BaMnSO2 [P4/mmm, #123] by DFT (PBE) => largest spin moment on one atom 2.697 μB
BeMn2Co5C2 [P4/mbm, #127] by DFT (PBE) => largest spin moment on one atom 3.170 μB
rhombohedral BFO, +3.6% biaxial strain in the (0001) plane, other dimensions held by DFT (PBEsol) => largest spin moment on one atom 3.519 μB, energy relative to the unstrained cell 32.04 meV/atom, mean in-plane stress, positive in tension 10.70 GPa, hole mass (harmonic mean over directions) 3.720 m_e [measured: BiFeO3 (R3c): ordered moment 3.9 μB (for Fe, give or take 0.2, including the spin that spreads onto neighbouring oxygen, at 5 K, by inelastic neutron scattering, on a single crystal)]
Cd2FePO6 [Cmc21, #36] by PBE+U => largest spin moment on one atom 4.230 μB
manganese dichloride (MnCl2) [R-3m, #166], on the lattice of NiCl2 by LDA (VWN) => largest spin moment on one atom 4.394 μB
FeZn2O3 [C2/c] by DFT (r2SCAN) => largest spin moment on one atom 3.600 μB
FeHf2NbO8 [Cmm2, #35] by DFT (PBEsol) => largest spin moment on one atom 3.781 μB
MnZnF4 [Cmmm] by DFT (PBE) => largest spin moment on one atom 4.575 μB